Compound & Space group & System & Method & Theoretical energy gap [eV] & expt. \\
\hline
CaMg$_2$N$_2$ & #164 & - & DFT-HSE06 & 3.28 & band gap 3.25 eV (powder, optical reflectance) \\
CaCN$_2$ & #166 & - & GW (G₀W₀@PBE) & 5.45 & - \\
hexagonal LaCl3 & P63/m & - & HSE06@PBE & 6.73 & band gap 7.0 eV \\
GaAl2P2As & I-4m2 & - & HSE06@PBE & 2.21 & - \\
ScInAlN3 & P3m1 & on the lattice of ScInGaN3 & GW (G₀W₀@PBE) & 2.79 & - \\
CdTe & - & -3% uniaxial strain along [111], other dimensions held & GW (G₀W₀@PBE) & 1.39 & unstrained CdTe (F-43m): band gap 1.45 eV (298 K) \\
ordered Ta$_{0.5}$Nb$_{0.5}$N & #123 & - & DFT-r2SCAN & 0.00 & - \\
rock-salt PbSe & Fm-3m & - & GW (G₀W₀@PBEsol) & 0.56 & band gap 0.27 eV (halite) \\
2H-CuGaO2 & P63/mmc & - & PBE0 & 3.16 & CuGaO2 (phase not stated): optical gap 3.6 eV (direct absorption edge, at F and L points) \\
hafnon (HfSiO$_4$) & - & - & HSEsol & 7.18 & HfSiO4 (amorphous): band gap 6.0 eV \\
ZnO & #216 & -1% biaxial strain in the (001) plane & GW (G₀W₀@PBE) & 1.80 & unstrained ZnO (zinc blende, F-43m): band gap 3.27 eV \\
MgAgAs-type ScAuSn & - & - & HSEsol & 0.32 & - \\